LaPtI (P-3m1), +1.5% biaxial strain in the (0001) plane by HSE06+D3 → unit-cell edge length a 4.462 Å, length of lattice vector c 11.51 Å, theoretical density 7.715 g/cm^3, average nearest-neighbour interatomic distance 3.004 Å, distance from platinum to the closest atom in its first coordination shell 2.695 Å, longest Pt–neighbour distance in the first coordination sphere 2.990 Å
KMgTlF4 (I4mm) by rSCAN → calculated VBM–CBM gap 4.35 eV
Sc3InYN5 (Imm2) by PBE0 → bulk modulus B_0 200 GPa
ZnBi2Te (R3m) by rev-vdW-DF2 → volume per atom 33.8 Å3/atom
HfNbSi2O7 (C2) by LDA → DOS near E_F (about ±0.4 eV) 0.342 states/eV per atom
chalcopyrite-type ZnSnSb2, +0.75% biaxial strain in the (110) plane by HSE06 → calculated minimum direct band gap 0.381 eV, E(ε) − E(0) 1.132 meV/atom, mean in-plane stress σ_∥ (positive = tensile) 0.759 GPa; vs expt.: unstrained ZnSnSb2 (I-42d): band gap 0.4 eV
Cr3Si (Fm-3m), -0.8% uniaxial strain along [001] by r2SCAN (remark: doubtful) → DOS near E_F (about ±0.2 eV) 0.632 states/eV per atom, ⟨v_F⟩ 2.530 10⁵ m/s, spin polarisation near the Fermi level -99.98 %, maximum spin magnetic moment on a single atom 2.043 μ_B, E(ε) − E(0) 0.410 meV/atom, uniaxial stress σ (positive in tension) -1.512 GPa
ZnSnSSe (R-3m) by PBEsol → elastic stiffness constant C33 101.3 GPa, elastic stiffness constant C44 28.86 GPa, Voigt-Reuss-Hill Poisson ratio ν_VRH 0.360, longitudinal sound velocity v_l (polycrystalline) 4.121 km/s, polycrystalline transverse sound velocity 1.927 km/s, Debye temperature from elastic constants 234.8 K
Cd4HgS4Se (R3m) by r2SCAN (remark: without LO-TO splitting) → highest phonon wavenumber at q = 0 (without LO–TO splitting) 292 cm-1
MgLaPd2Ga (I-4m2) by r2SCAN → electrical resistivity at 300 K 27.8 μΩ·cm
GeGa4STe6 (P-3m1) by LDA → DOS near E_F (about ±0.4 eV) 0.439 states/eV per atom
ZrRu2Sn (Fm-3m) by PBEsol (remark: without LO-TO splitting) → highest phonon wavenumber at q = 0 (without LO–TO splitting) 213 cm-1
Cu4TiTe4 (I-42m) by HSE06 → calculated VBM–CBM gap 1.57 eV
CaSrF2 (C2/m) by r2SCAN+SOC → DOS near E_F (about ±0.4 eV) 0.431 states/eV per atom
TaMo6 (R-3m), +2% biaxial strain in the (0001) plane by r2SCAN+SOC → volume per atom 16.3 Å3/atom
ZrTiSe2Te2 (P3m1) by HSE06+D3(BJ) → bulk modulus B_0 39 GPa
InGaS2 (R3m), -3% biaxial strain in the (0001) plane by r2SCAN+D3(BJ) → E(ε) − E(0) 18.02 meV/atom, mean in-plane stress σ_∥ (positive = tensile) -4.149 GPa
1T-PdSe2, +2.25% shear strain between [0001] and [1-100] by PBEsol+DMFT → calculated VBM–CBM gap 0.00 eV; vs expt.: unstrained PdSe2 (layered pentagonal, Pbca): band gap 0.5 eV (optical transmission and reflection)
CsCoS2 (Immm), -1.2% uniaxial strain along [001] by r2SCAN → volume per atom 29.2 Å3/atom
PbMnF6 (R-3m) by N12 (remark: doubtful) → hole effective mass m_h* harmonically averaged over directions 3.569 m_e
wurtzite ZnSe (P63mc), -4.5% biaxial strain in the (10-10) plane, other dimensions held by WC → E(ε) − E(0) 47.48 meV/atom, mean in-plane stress σ_∥ (positive = tensile) -7.994 GPa
In3BP2Sb2 (Cm) by rSCAN (remark: doubtful: it includes the strain energy of another functional's geometry) → E_f 0.04 eV/atom
Lu3Ni2Au (P4/mmm) by MACE-MPA-0 (machine-learned potential) → Hill-averaged shear modulus G_H 35.31 GPa, E_Hill 93.22 GPa, elastic stiffness constant C11 153.6 GPa, elastic stiffness constant C12 49.77 GPa, elastic stiffness constant C13 61.96 GPa, elastic stiffness constant C33 124.2 GPa
AlB2N3 (Imm2) by DD-RSH-CAM → calculated VBM–CBM gap 5.32 eV
MnP2 (P6/mmm) by HSE06 (remark: not the ground state) → calculated VBM–CBM gap 0.00 eV
MgHg5Se4Te2 (P3m1), +2% biaxial strain in the (0001) plane by PBEsol → E(ε) − E(0) 5.794 meV/atom, mean in-plane stress σ_∥ (positive = tensile) 1.509 GPa
PdNi2AuSn2 (Cmmm) by r2SCAN → unit-cell edge length a 5.504 Å, unit-cell parameter b 9.122 Å, length of lattice vector c 4.240 Å, theoretical density 10.27 g/cm^3, average nearest-neighbour interatomic distance 2.623 Å, average bond length from Au to its 6 closest atoms 2.693 Å
MgSiPAs (Cc) by PBEsol → volume per atom 21.9 Å3/atom
4Hb-TaS2 (P63/mmc), +1% biaxial strain in the (0001) plane by MVS → calculated VBM–CBM gap 0.00 eV
Cd3ZnTe4 (Pmm2) by PBEsol → volume per atom 32.5 Å3/atom
Cs2RuBr5Cl (I4mm) by r2SCAN (remark: doubtful: the cell and its end members may not have kept one structure) → mixing energy relative to Cs2RuBr6 and Cs2RuCl6 in the Fm-3m structure -10.50 meV/atom
Mg3BN3 (P63/m), at 3 GPa by r2SCAN+D3(BJ) → volume per atom 9.7 Å3/atom; vs expt.: Mg3BN3 (P63/mmc) at ambient pressure: volume 12.46 Å³/atom (diffraction)